[GLLB-SC] Tl2GeSe3 (#2): calculated smallest direct gap = 2.273 eV; vs experiment: band gap = 1.7 eV (triclinic)
[r2SCAN+D3(BJ)] CaPS3 (#148), under uniaxial strain of +3% in the [1-100] direction: calculated smallest direct gap = 3.139 eV
[HISS] HgMoO4 (C2/c), on the lattice of MnMoO4: calculated smallest direct gap = 3.570 eV
[PBEsol] SnZnP14 (#62), under uniaxial strain of -1.5% in the [010] direction: calculated smallest direct gap = 0.889 eV; vs experiment: unstrained SnZnP14 (Pnma): band gap = 1.6 eV
[mBJ] Nb2ZrCaO8 (#119), strained +1.5% in shear between [110] and [001]: calculated smallest direct gap = 4.094 eV
[HSE06] CuGaTi2S6 (R3): calculated smallest direct gap = 1.017 eV
[QSGW] 3C-SiC (F-43m): calculated smallest direct gap = 6.171 eV; vs experiment: smallest direct gap = 6.0 eV (cubic, 300 K)
[LDA] Al2Te5 (#36): calculated smallest direct gap = 1.133 eV
[HSE06] Al2ScLaO6 (#123), pressure: 6 GPa: calculated smallest direct gap = 4.141 eV
[HSE06] CaPdO3 (P63/mmc), at 4 GPa: calculated smallest direct gap = 3.433 eV, hole mass (harmonic mean over directions) = 2.064 m_e
[LAK] YGe2TaO8 (#119), under uniaxial strain of +4.5% in the [001] direction: calculated smallest direct gap = 3.962 eV
[TPSS] Cu2NaKRb2Sb2 (#6): calculated smallest direct gap = 1.284 eV
[PBEsol+D3(BJ)] C22H10Cl4N2 (#2), pressure: 1 GPa: calculated smallest direct gap = 1.410 eV
[HSE06] Nb2FeCa3O9 (#164), pressure: 12 GPa (remark: doubtful: a missing or small moment may come from starting with too little spin, or none): calculated smallest direct gap = 2.283 eV, largest spin moment on one atom = 0.000 μB
[ωB97X] HgCdCu4I8 (#38): calculated smallest direct gap = 6.435 eV
[HISS] MgGaInSe4 (#160): calculated smallest direct gap = 0.828 eV, hole mass (harmonic mean over directions) = 0.553 m_e
[HSE06] FrK2AgAu2P2 (C2/m): calculated smallest direct gap = 1.548 eV, median energy of the optical transitions = 4.405 eV
[HSE06+D3(BJ)] CI3F (#62), pressure: 3 GPa: calculated smallest direct gap = 2.650 eV
[HSE12] V2TiBaO8 (#164): calculated smallest direct gap = 4.195 eV
[HISS] CFN (Pmmn): calculated smallest direct gap = 7.993 eV
[GFN1-xTB (tight binding)] titanium dioxide-B, strained +2.25% in shear between [001] and [010]: calculated smallest direct gap = 2.120 eV; vs experiment: unstrained TiO2 (anatase, I41/amd): smallest direct gap = 3.5 eV
[B1WC] RuMg2H6 (#225), under uniaxial strain of -2% in the [111] direction: calculated smallest direct gap = 4.413 eV
[SCAN0] HgMg2SSe2 (#36), fixed Cd2HgSSe2 cell: calculated smallest direct gap = 3.141 eV
[HSE06+D3] skippenite (Bi2Se2Te), under uniaxial strain of +3.6% in the [0001] direction: calculated smallest direct gap = 1.586 eV, median energy of the optical transitions = 3.097 eV, energy relative to the unstrained cell = 2.434 meV/atom, uniaxial stress, positive in tension = 0.601 GPa; vs experiment: unstrained Bi2Se2Te (alloy, R-3m): band gap = 0.25 eV (ARPES at 10-80 K)
[evGW0@r2SCAN] In3Ga2N5 (#12): calculated smallest direct gap = 1.828 eV
[B1WC] ZnHgCd2SeTe3 (#25): calculated smallest direct gap = 1.108 eV
[N12-SX] MgSnPb3Te5 (#160): calculated smallest direct gap = 1.012 eV
[PBEsol] tetragonal SrTiO3 (I4/mcm), -1% biaxial strain in the (001) plane: calculated smallest direct gap = 2.009 eV; vs experiment: unstrained SrTiO3 (perovskite, I4/mcm): band gap = 3.26 eV (single crystal, 3 K, optical absorption)
[HSEsol] IrSiP (#31): calculated smallest direct gap = 1.165 eV
[HSE06+D3] GaInO3 (#36), (010) biaxial strain, ε∥ = +2%, ε⊥ = 0: calculated smallest direct gap = 3.353 eV, energy relative to the unstrained cell = 9.247 meV/atom, mean in-plane stress, positive in tension = 5.883 GPa; vs experiment: unstrained GaInO3 (β-Ga2O3 type, C2/m): band gap = 3.3 eV (approximate)
[SCAN0] beta-gallium selenide (#194), under uniaxial strain of -1% in the [11-20] direction: calculated smallest direct gap = 2.897 eV; vs experiment: unstrained GaSe (P63/mmc): smallest direct gap = 1.97 eV (powder, diffuse reflectance)
[HSE12] AcLi3As2 (#164): calculated smallest direct gap = 1.673 eV, hole mass (harmonic mean over directions) = 0.350 m_e